Compound, Space group, Case, Method, Remark, Result, lab value
AsSBr, P-1, 2 GPa, rVV10, -, calculated band gap 1.16 eV, "AsSBr (phase not stated) at ambient pressure: band gap = 2.5 eV (thermal gap from conductivity, conductivity versus temperature)"
CuSr2O3, Immm, uniaxial strain ∥ [001]: -2%, HSE06, -, "density of states within about 0.2 eV of the Fermi level 0.085 states/eV per atom; energy relative to the unstrained cell 3.195 meV/atom; uniaxial stress, positive in tension -3.651 GPa", -
CoFeVGe, F-43m, -, PBEsol+SOC, -, net moment 0.49 μB per atom, "CoFeVGe (alloy, Im-3m): saturation moment per atom = 0.4481 μB (100 K, magnetization isotherm to 3 T)"
Rb2MnCl4Br2, I4/mmm, on the lattice of K2MnCl4Br2, PBEsol+U, -, net moment 0.33 μB per atom, -
Sc3ZnO, Pm-3m, -, MS0, -, density of states within about 0.4 eV of the Fermi level 0.449 states/eV per atom, -
WB4, P63/mmc, -, SCAN, doubtful: it includes the strain energy of another functional's geometry, energy of formation -0.18 eV per atom, -
SnCl2, C2/m, -, r²SCAN+rVV10, without LO-TO splitting, top optical phonon 242 cm⁻¹, -
Ti4AuC2S, P-6m2, -, HSE06, doubtful: it includes the strain energy of another functional's geometry, energy of formation -1.08 eV per atom, -
NaSnAs, P3m1, -, HSE06, -, mean electron mass 0.23 electron masses, -
Sb2O3, P21/c, -, rVV10, -, lattice constant a 5.676 Å; lattice constant b 8.566 Å; lattice constant c 7.588 Å; density 5.761 g/cm³; mean distance to the nearest neighbour 2.058 Å; β of the conventional cell 114.4 °, "Sb2O3 (valentinite, Pccn): density = 5.844 g/cm³ (X-ray)"
BiSr2SbO6, R-3, -, SCAN+rVV10, -, mean electron mass 0.47 electron masses, -
CuPd3, Pmm2, -, PET-OMAD-S (machine-learned potential), -, bulk modulus 184 GPa, -